{"compound": "CuAu-ordered Ga2PAs", "space_group": "P-4m2", "system": "Se substituting for As, 25% Se", "method": "PBEsol", "lattice constant a [Å]": 3.932, "lattice constant c [Å]": 5.598, "mean distance from the doped site to its 4 nearest neighbours [Å]": 2.541, "change in volume per atom [%]": 1.426}
{"compound": "Mg8S6SeTe", "space_group": "Cm", "system": "Al substituting for Mg (site 6 of 8), 6.25% Al", "method": "PBEsol", "lattice constant a [Å]": 27.32, "lattice constant b [Å]": 4.113, "lattice constant c [Å]": 7.107, "mean distance from the doped site to its 4 nearest neighbours [Å]": 2.340, "change in volume per atom [%]": -0.180}
{"compound": "IrCuAl4", "space_group": "I422", "method": "PBE", "lattice constant a [Å]": 6.083, "lattice constant c [Å]": 5.012}
{"compound": "trigonal RuWN2", "space_group": "P3m1", "method": "PBE", "lattice constant a [Å]": 2.890, "lattice constant c [Å]": 6.396}
{"compound": "trigonal MgZn3O4", "space_group": "P3m1", "method": "r2SCAN", "lattice constant a [Å]": 3.251, "lattice constant c [Å]": 10.37}
{"compound": "tetragonal Rb2BrI", "space_group": "P4/mmm", "system": "S dopant on an I site, sublattice concentration 1/8", "method": "PBEsol", "lattice constant a [Å]": 4.984, "lattice constant c [Å]": 7.057, "mean distance from the doped site to its 6 nearest neighbours [Å]": 3.397, "change in volume per atom [%]": -1.782}
{"compound": "rhombohedral MgZnGe2O6", "space_group": "R3", "system": "Li dopant on a Mg site, sublattice concentration 1/4", "method": "PBE", "lattice constant a [Å]": 5.020, "lattice constant c [Å]": 14.01, "mean distance from the doped site to its 6 nearest neighbours [Å]": 2.178, "change in volume per atom [%]": -0.256}
{"compound": "Cu5Al3", "space_group": "C2/m", "system": "Mn substituting for Cu (next to 2 Al and 10 Cu), 1 in 15", "method": "PBEsol", "lattice constant a [Å]": 11.01, "lattice constant b [Å]": 2.755, "lattice constant c [Å]": 8.686, "mean distance from the doped site to its 12 nearest neighbours [Å]": 2.624, "change in volume per atom [%]": 0.697}
{"compound": "cadmium selenochromite spinel", "method": "PBEsol", "lattice constant a [Å]": 10.69, "observed": "a = 10.74 Å (cubic spinel, 300 K, X-ray diffraction)"}
{"compound": "monoclinic Ti2Pt6Si7Ge", "space_group": "Cm", "system": "middle dopant–dopant configuration", "method": "r2SCAN", "lattice constant a [Å]": 11.12, "lattice constant b [Å]": 14.35, "lattice constant c [Å]": 8.302, "shortest distance between the two Ge atoms [Å]": 3.347}
{"compound": "tetragonal CoNiSi4", "space_group": "P4/mmm", "method": "PBEsol", "lattice constant a [Å]": 3.774, "lattice constant c [Å]": 5.324}
{"compound": "hexagonal Ta2W3N5", "space_group": "P-6m2", "system": "C dopant on a N site (next to 6 Ta), x_C = 20%", "method": "PBE", "lattice constant a [Å]": 2.929, "lattice constant c [Å]": 14.44, "mean distance from the doped site to its 6 nearest neighbours [Å]": 2.222, "change in volume per atom [%]": 1.181}
{"compound": "rhombohedral InGaO3", "space_group": "R32", "system": "Sn dopant on an In site, sublattice concentration 1/8", "method": "PBEsol", "lattice constant a [Å]": 5.297, "lattice constant c [Å]": 13.97, "mean distance from the doped site to its 6 nearest neighbours [Å]": 2.112, "change in volume per atom [%]": 0.922}
{"compound": "hexagonal CdZn2Se3", "space_group": "P63mc", "method": "PBEsol", "lattice constant a [Å]": 4.070, "lattice constant c [Å]": 20.24}
{"compound": "PdNiSi2", "space_group": "Pmn21", "method": "PBEsol", "lattice constant a [Å]": 3.391, "lattice constant b [Å]": 5.363, "lattice constant c [Å]": 5.825}
{"compound": "tetragonal Zr2PdZn", "space_group": "P4/mmm", "method": "PBEsol", "lattice constant a [Å]": 3.362, "lattice constant c [Å]": 6.341, "density [g/cm³]": 8.209, "mean distance to the nearest neighbour [Å]": 2.855, "shortest distance between two atoms [Å]": 2.854}
{"compound": "orthorhombic TiMoP", "space_group": "Pmn21", "system": "W dopant on a Mo site (7-fold site), x_W = 25%", "method": "PBEsol", "lattice constant a [Å]": 3.299, "lattice constant b [Å]": 6.518, "lattice constant c [Å]": 7.815, "mean distance from the doped site to its 7 nearest neighbours [Å]": 2.644, "change in volume per atom [%]": -0.027}
{"compound": "rhombohedral caesium cadmium fluoride", "space_group": "R-3m", "system": "+3% biaxial strain in the (111) plane, indexed on the ordered cell", "method": "PBE", "lattice constant a [Å]": 6.640, "lattice constant c [Å]": 7.685}
{"compound": "tetragonal divanadium hydride", "space_group": "I41/amd", "method": "PBEsol", "lattice constant a [Å]": 5.808, "lattice constant c [Å]": 6.614, "observed": "a = 6.035 Å (β1, tetragonal, neutron diffraction)"}
{"compound": "GeSi9", "space_group": "Cm", "system": "Co substituting for Si (site 8 of 9), 1 in 27", "method": "r2SCAN", "lattice constant a [Å]": 12.71, "lattice constant b [Å]": 3.877, "lattice constant c [Å]": 9.384, "mean distance from the doped site to its 4 nearest neighbours [Å]": 2.224, "change in volume per atom [%]": -1.373}
{"compound": "PtInAl", "space_group": "F-43m", "method": "PBEsol", "lattice constant a [Å]": 6.156}
{"compound": "trigonal Mg2ZnS3", "space_group": "P-3m1", "system": "Au dopant on a Zn site, sublattice concentration 1/4", "method": "PBEsol", "lattice constant a [Å]": 3.646, "lattice constant c [Å]": 8.900, "mean distance from the doped site to its 6 nearest neighbours [Å]": 2.607, "change in volume per atom [%]": 1.885}
{"compound": "L12 Cu3Pt", "system": "Mn dopant on a Cu site, sublattice concentration 1/24", "method": "PBEsol", "lattice constant a [Å]": 3.675, "mean distance from the doped site to its 12 nearest neighbours [Å]": 2.610, "change in volume per atom [%]": 0.533}
{"compound": "rhombohedral Li8ZrO6", "space_group": "R-3", "method": "PBEsol", "lattice constant a [Å]": 5.458, "lattice constant c [Å]": 15.42}
{"compound": "orthorhombic tantalum(V) oxide", "space_group": "Pmmn", "system": "Hf dopant on a Ta site, x_Hf = 25%", "method": "PBEsol", "lattice constant a [Å]": 3.875, "lattice constant b [Å]": 13.15, "lattice constant c [Å]": 3.890, "mean distance from the doped site to its 6 nearest neighbours [Å]": 2.061, "change in volume per atom [%]": 2.485}
{"compound": "chalcopyrite ZnGeAs2", "space_group": "I-42d", "method": "PBE", "lattice constant a [Å]": 5.756, "lattice constant c [Å]": 11.37, "observed": "a = 5.67, c = 11.15 Å"}
{"compound": "tetragonal Ba4BiSb", "space_group": "I4mm", "method": "PBEsol", "lattice constant a [Å]": 5.183, "lattice constant c [Å]": 18.93, "density [g/cm³]": 5.748, "mean distance to the nearest neighbour [Å]": 3.545, "mean distance from Ba to its 5 nearest neighbours [Å]": 3.675}
{"compound": "PtPBr", "space_group": "P3m1", "method": "rev-vdW-DF2", "lattice constant a [Å]": 3.516, "lattice constant c [Å]": 6.119}
{"compound": "rhombohedral GaAl4Sb5", "space_group": "R3m", "method": "PBE", "lattice constant a [Å]": 4.407, "lattice constant c [Å]": 53.88}
{"compound": "trigonal InGa2BP4", "space_group": "P3m1", "system": "Cd dopant on an In site, sublattice concentration 1/4", "method": "PBE", "lattice constant a [Å]": 3.758, "lattice constant c [Å]": 12.83, "mean distance from the doped site to its 4 nearest neighbours [Å]": 2.492, "change in volume per atom [%]": -0.899}
{"compound": "scheelite-type sodium rhenate(VII)", "method": "r2SCAN", "lattice constant a [Å]": 5.335, "lattice constant c [Å]": 11.58, "observed": "a = 5.362, c = 11.718 Å (scheelite)"}
{"compound": "Ir5Sn7", "space_group": "I4mm", "system": "Sb substituting for Sn (site 2 of 3), 4.76% Sb", "method": "PBE", "lattice constant a [Å]": 8.669, "lattice constant c [Å]": 6.559, "mean distance from the doped site to its 10 nearest neighbours [Å]": 3.029, "change in volume per atom [%]": 0.133}